Computed values

Compound  Space group  System  Functional  Result  lab value
PdAs2O6  P-31m  -  r2SCAN  calculated density 6.15 g cm⁻³; energy above the convex hull of competing phases -22 meV atom⁻¹  -
Pt3Eu3SiP2  P-6m2  -  r2SCAN+U  total-energy difference between valence configurations (trivalent minus divalent) 0.36 eV per ion; divalent-to-trivalent volume collapse 8.2 %  -
La5Mn2Si2H10  I4/mmm  -  r2SCAN  calculated density 5.31 g cm⁻³; atomisation energy per atom 3.79 eV/atom; DOS at the Fermi level 0.114 per eV per atom  -
BaNaI3  Cmcm  -  r2SCAN  calculated density 4.45 g cm⁻³; energy above the convex hull of competing phases 1 meV atom⁻¹; atomisation energy per atom 3.22 eV/atom  -
AuCsSe  Cmcm  -  HSEsol  calculated energy band gap 2.5 eV  -
PdIBr  P2_1/c  -  r2SCAN+rVV10  calculated density 5.88 g cm⁻³; atomisation energy per atom 2.77 eV/atom  -
PtMnF6  R-3  -  PBE  atomic volume 15 Å³/atom  volume = 13.30 Å³/atom (diffraction)
CPNCl2  P2_1  -  r2SCAN+D4  formation energy per atom -0.1 eV/atom  -
CsBaBi  P4/nmm  -  r2SCAN+rVV10  atomic volume 54 Å³/atom  -
ZnBaOTe  P3m1  -  HSEsol  formation energy per atom -1.8 eV/atom  -
CsLuZn3Se5  R3m  -  r2SCAN  calculated density 5.72 g cm⁻³; energy above the convex hull of competing phases 46 meV atom⁻¹; atomisation energy per atom 3.47 eV/atom  -
rubidium metaphosphate  Cmc2_1  -  HSE06  calculated minimum direct band gap 6.57 eV; calculated density 2.98 g cm⁻³; energy above the convex hull of competing phases 10 meV atom⁻¹  -
KSbB2O6  Cc  -  r2SCAN  calculated density 3.75 g cm⁻³; energy above the convex hull of competing phases -14 meV atom⁻¹; atomisation energy per atom 5.50 eV/atom  -
Tl4CdTe3  Iba2  -  r2SCAN+rVV10  net spin moment 0.0 μ_B/atom  -
α-NaFeO2-type BiKSe2  -  -  r2SCAN  calculated energy band gap 1.5 eV  band gap = 1.09 eV (powder, diffuse reflectance)
calcium carbonate  P-1  spin-restricted  r2SCAN+rVV10  atomic volume 12 Å³/atom  CaCO3 (P-1): volume = 11.35 Å³/atom (293 K, diffraction)